crystal & symmetry & measured & theory & remark & B/G & longitudinal speed of sound [km/s] & S-wave velocity V$_S$ [km/s] & Debye sound velocity v$_D$ [km/s] & Debye temp. [K] & κ$_L$,min [W/m-K] \\
\hline
MgNiIn$_3$ & P2$_1$/m & - & r2SCAN & metallic, and in good metals electrons carry most of the heat & 2.79 & 3.74 & 1.84 & 2.07 & 224 & 0.55 \\
NaH$_2$As$_3$O$_9$ & P-1 & - & r2SCAN & - & 1.57 & 4.57 & 2.69 & 2.98 & 391 & 1.1 \\
V$_2$W$_2$Al & C2/m & - & r2SCAN & metallic, and in good metals electrons carry most of the heat & 1.97 & 5.48 & 3.02 & 3.36 & 408 & 1.1 \\
B33 TiNi & - & TiNi (P21/m): Debye temperature = 356.5 K (polycrystal, calorimetric, relaxation calorimetry) & r2SCAN & metallic, and in good metals electrons carry most of the heat & 3.74 & 5.90 & 2.62 & 2.95 & 369 & 1.1 \\